Computed values

Q: What does DFT (r2SCAN) give for CuBiH4 (space group No. 65) (external pressure of 4 GPa)?
A: The density of states at the Fermi level is 0.203 states/eV per atom.

Task: estimate the WC result for Co3Pd (space group P-6m2).
Answer: density of states within about 0.2 eV of the Fermi level 0.977 states/eV per atom, mean Fermi velocity 2.996 10⁵ m/s, spin polarisation near the Fermi level -67.99 % and largest spin moment on one atom 1.721 μB

Task: estimate the DFT (r2SCAN) result for a two-dimensional (2D) nanosheet of molybdenum ditelluride (under an in-plane biaxial strain of -1%).
Answer: energy relative to the unstrained cell 2.865 meV/atom and mean in-plane stress, positive in tension -1.130 N/m

Task: estimate the DFT (r2SCAN) result for Cd2InSbO2 (space group No. 139) (external pressure of 7.5 GPa).
Answer: density of states within about 0.2 eV of the Fermi level 0.093 states/eV per atom

Q: What does DFT-PBE give for SnSi4C5 (space group No. 44) (under biaxial strain of -1.5% in the (001) plane)?
A: The lattice constant a is 3.136 Å, the lattice constant b is 15.76 Å, the lattice constant c is 4.562 Å, the density is 4.288 g/cm³, the mean distance to the nearest neighbour is 1.903 Å and the shortest distance from Sn to its first shell of neighbours is 2.113 Å.

Q: What does MACE-MPA-0 (machine-learned potential) give for Mg6SnO7 (space group No. 166)?
A: The formation energy is -2.5 eV per atom.

Q: What does DFT (r2SCAN) give for Ti3Nb2Ru5 (space group No. 10)?
A: The lattice constant a is 6.933 Å, the lattice constant b is 3.098 Å, the lattice constant c is 6.972 Å, the density is 9.257 g/cm³, the mean distance to the nearest neighbour is 2.669 Å and the β of the conventional cell is 90.38 °.

Task: estimate the DFT (LDA) result for HfZrSnS6 (space group P3m1) (+2% biaxial strain in the (0001) plane).
Answer: computed band gap 0.7 eV

Q: What does rev-vdW-DF2 give for LuIn3 (space group Pm-3m)?
A: The volume is 24 Å³ per atom.
Measurements on LuIn3 (Pm-3m) find a volume of 23.59 Å³/atom (diffraction).

Q: What does DFT-PBEsol give for RuCu (space group No. 221) (in the unit cell of NiCu)?
A: The mean distance to the nearest neighbour is 2.415 Å and the mean distance from the Ru site to its 8 nearest neighbours is 2.415 Å.

Task: estimate the r2SCAN+rVV10 result for InAlO3 (space group No. 160) (biaxially strained by -3% in the (11-20) plane, cell otherwise fixed) (remark: doubtful).
Answer: hole mass (harmonic mean over directions) 1.568 m_e

Q: What does DFT-PBE give for Li2SrSnS4 (space group No. 121) ([100] axis strained uniaxially by -1.2%) (remark: doubtful)?
A: The mean electron effective mass is 0.65 electron masses.

Task: estimate the DFT (r2SCAN) result for rutile germanium dioxide (external pressure of 6 GPa).
Answer: volume 9 Å³ per atom
In experiments on GeO2 (P42/mnm) at ambient pressure, the volume is 9.26 Å³/atom (diffraction).

Q: What does GFN1-xTB (tight binding) give for In4P3Sb (space group No. 38)?
A: The volume is 28 Å³ per atom.

Q: What does DFT-PBE give for W3MoC4 (space group No. 38) ([100] axis strained uniaxially by +0.75%)?
A: The lattice constant a is 2.944 Å, the lattice constant b is 5.679 Å, the lattice constant c is 10.09 Å, the density is 13.70 g/cm³, the mean distance to the nearest neighbour is 2.202 Å and the shortest distance from W to its first shell of neighbours is 2.198 Å.

Q: What does DFT-PBE give for a two-dimensional (2D) nanosheet of CaPb3I8?
A: The lowest optical phonon at the zone centre (negative if imaginary) is 23.57 cm⁻¹.